{"compound": "Sn3S2Se", "space_group": "Immm", "system": "on the lattice of Pb3S2Se", "method": "N12-SX", "theoretical band gap [eV]": 0.23}
{"compound": "W2N", "space_group": "P63/mmc", "system": "+1.6% biaxial strain in the (0001) plane", "method": "OFR2", "density of states within about 0.2 eV of the Fermi level [states/eV per atom]": 0.687, "energy relative to the unstrained cell [meV/atom]": 13.42, "mean in-plane stress, positive in tension [GPa]": 11.03}
{"compound": "HfO₄Sn", "space_group": "I4₁/amd", "method": "HSE06+BSE", "refractive index at 589 nm with excitons": 2.155}
{"compound": "ordered Al₀.₅In₁.₅SiS", "space_group": "C2", "method": "DFT-r2SCAN", "volume [Å³/atom]": 25.7}
{"compound": "GaNi₂Ti", "space_group": "P4/mmm", "method": "r²SCAN+rVV10", "volume [Å³/atom]": 12.6, "experiment": "GaNi2Ti (Fm-3m): volume = 12.71 Å³/atom (diffraction)"}
{"compound": "ordered MgTe₀.₂₅S₀.₇₅", "space_group": "P4̄3m", "method": "PET-MAD-S 1.6 (machine-learned potential)", "bulk modulus [GPa]": 51}
{"compound": "L10 NiPt", "method": "DFT (LDA)", "remark": "doubtful", "volume [Å³/atom]": 12.4}
{"compound": "ordered Ga₀.₇₅Al₀.₂₅P₀.₅As₀.₅", "space_group": "P3m1", "system": "under uniaxial strain of +0.8% in the [11̄00] direction", "method": "DFT-r2SCAN", "static permittivity": 11.5}